{"formula": "MgHg2Te3", "sg": "Imm2", "case": "at a pressure of 6 GPa", "xc": "HSE06", "theoretical energy gap [eV]": 1.36}
{"formula": "BaRhAg2", "sg": "R-3m", "xc": "r²SCAN", "theoretical energy gap [eV]": 0.00}
{"formula": "Y2Na2S2TeSe", "sg": "Amm2", "xc": "HSE06", "theoretical energy gap [eV]": 2.01}
{"formula": "Sc3SbSe2", "sg": "Immm", "case": "at 0.5 GPa", "xc": "PBEsol", "theoretical energy gap [eV]": 0.00}
{"formula": "LiCaAs", "sg": "P4/nmm", "xc": "MS-B86bl", "theoretical energy gap [eV]": 1.41}
{"formula": "NbPd2", "sg": "Immm", "case": "under biaxial strain of -3% in the (100) plane, other dimensions fixed", "xc": "PBEsol", "theoretical energy gap [eV]": 0.00}
{"formula": "lithium tantalate", "sg": "P-1", "xc": "DD-r²SCANH", "theoretical energy gap [eV]": 7.21, "experiment": "LiTaO3 (R3c): band gap 4.53 eV (powder, diffuse reflectance)"}
{"formula": "In4Si3GeO14", "sg": "R-3m", "xc": "DD-RSH-CAM", "theoretical energy gap [eV]": 4.94}